Calculated properties

At the PBEsol level, Ga9NAs8 (P31m) (+0.8% biaxial strain in the (10-10) plane) shows a volume per atom of 21 Å3/atom. At the r²SCAN+rVV10 level, B₄Mn₃ (Immm) shows a volume per atom of 8 Å3/atom. When it is measured, the volume is 8.24 Å³/atom (diffraction). At the PET-OMat-S (machine-learned potential) level, Ag2In2Se3S (C2) shows a volume per atom of 28 Å3/atom. At the vdW-DF level, Hf2ZrGa3Al6 (Fmmm) shows a volume per atom of 18 Å3/atom. According to Stillinger-Weber (force field), CdTe₂Zn (P4̄m2) has a volume per atom of 31 Å3/atom. At the mBEEF level, Al₂CdSe₄ (P4̄2m) shows a volume per atom of 26 Å3/atom. Experiment gives Al2CdSe4 (I-4) a volume of 25.20 Å³/atom (diffraction). At the PET-OMAD-S (machine-learned potential) level, C₂TiV (P4/mmm) shows a volume per atom of 9 Å3/atom. According to PET-OMat-S (machine-learned potential), Al₃Ir (P2/c) has a volume per atom of 15 Å3/atom. According to r2SCAN, Ta3Nb3As3Sb2P (C2) has a volume per atom of 18 Å3/atom. According to rigid-ion Morse (force field), O₄SiSr₂ (I4/mmm) has a volume per atom of 12 Å3/atom. At the PBEsol level, CaN₃Ti₂ (Immm) shows a volume per atom of 12 Å3/atom. According to PBEsol, MoTaC2 (P3m1) has a volume per atom of 12 Å3/atom. At the r2SCAN level, O₂S₃Sb₂Sr₂ (C2/m) (+2.4% (001) biaxial strain) shows a volume per atom of 23 Å3/atom. At the HSE06 level, L12 CrNi₃ (Pm3̄m) (remark: doubtful) shows a volume per atom of 12 Å3/atom. According to PET-MAD-S 1.6 (machine-learned potential), AlBa₂Zn₃ (Cm) has a volume per atom of 27 Å3/atom. At the r2SCAN level, O₂Se (Ima2) (remark: doubtful: it relaxed to a cell whose proportions differ from the given one's by over 8%) shows a volume per atom of 17 Å3/atom. As measured, O2Se (P42/mbc) has a volume of 14.65 Å³/atom (173 K, diffraction).